First-principles data

When tetragonal strontium stannate [I4/mcm] is calculated with r²SCAN+D3(BJ), the electron effective mass is 0.30 electron masses.
When Cl2 Ga1 I2 Y1 [P-1] (-2% biaxial strain in the (001) plane) is calculated with r²SCAN+rVV10 (remark: doubtful), the electron effective mass is 1.22 electron masses.
When C6H6O4 [P21] is calculated with r²SCAN+D3(BJ), the electron effective mass is 2.43 electron masses.
When CsCl-type cesium bromide (-2.4% biaxial strain in the (110) plane, other dimensions held) is calculated with HSE06, the electron effective mass is 0.31 electron masses.
When Ba1 Bi1 Na1 O6 Ti1 [F-43m] (+1% biaxial strain in the (001) plane, other dimensions held) is calculated with PBEsol (remark: doubtful), the electron effective mass is 0.35 electron masses.
We ran r2SCAN on F2 Mn1 Sn2 Te2 [P-4m2] and found that its electron effective mass is 0.31 electron masses.
When the lanthanum scandium aluminum oxide LaScAl2O6 [P4/mmm] (+1.5% shear strain between [100] and [001]) is calculated with mBJ, the electron effective mass is 1.29 electron masses.
When Ag2 Cd1 S3 Si1 Te1 [Cm] (+2.4% biaxial strain in the (001) plane, other dimensions held) is calculated with HSE06, the electron effective mass is 0.19 electron masses.
When AgSbS2 [Pnma] (-0.5% biaxial strain in the (010) plane) is calculated with HSE06, the electron effective mass is 0.37 electron masses.
We ran r2SCAN on In3Ga4P6As [Cm] (-2.25% biaxial strain in the (100) plane, other dimensions held) (remark: doubtful) and found that its electron effective mass is 0.21 electron masses.
We ran PBEsol on ordered Mg0.25Cd0.25Zn0.5S [I-42m] (+2.25% biaxial strain in the (001) plane, other dimensions held) and found that its electron effective mass is 0.17 electron masses.
We ran PBEsol on intermetallic NaSrHgBi [F-43m] (-4.5% biaxial strain in the (001) plane, other dimensions held) (remark: doubtful: the gap is so narrow that the bands may be inverted) and found that its electron effective mass is 0.27 electron masses.
When gallium nitride [P4_2/mnm] is calculated with HSEsol, the electron effective mass is 0.21 electron masses. Measurements on GaN (wurtzite, P63mc) find an electron mass of 0.2 m_e.
We ran LDA on C5H8Te3 [C2/c] (at 4 GPa) and found that its electron effective mass is 0.46 electron masses.
We ran PBEsol on the gold indium sulfide AuInS2 [P4_2/m] (remark: doubtful: it relaxed to a cell whose proportions differ from the given one's by over 8%) and found that its electron effective mass is 0.90 electron masses.
When C1 Cl6 Ga4 O1 [R3m] is calculated with r²SCAN+D3(BJ), the electron effective mass is 1.24 electron masses.
We ran HSE12s on silver aluminum sulfide [Pna2_1] and found that its electron effective mass is 0.24 electron masses.
When the magnesium lanthanum oxide Mg3La2O6 [R3m] is calculated with PBEsol, the electron effective mass is 0.55 electron masses.
We ran GLLB-SC on B2PAs [R3m] and found that its electron effective mass is 0.30 electron masses.
When SrCu2GeSe4 [P3221] is calculated with WC, the electron effective mass is 0.07 electron masses.
When the lead scandium oxide Pb3Sc2O6 [I4/mmm] is calculated with SG4, the electron effective mass is 0.41 electron masses.
We ran optB88-vdW on Ag1 Cu1 F2 S2 Sr2 [P-4m2] and found that its electron effective mass is 0.34 electron masses.
We ran WC on alpha-sodium cobalt oxide (+1% uniaxial strain along [1-100]) (remark: doubtful) and found that its electron effective mass is 1.09 electron masses.
We ran WC on Ag1 Sc1 Se1 Te1 [R3m] (remark: doubtful: the gap is so narrow that the bands may be inverted) and found that its electron effective mass is 1.28 electron masses.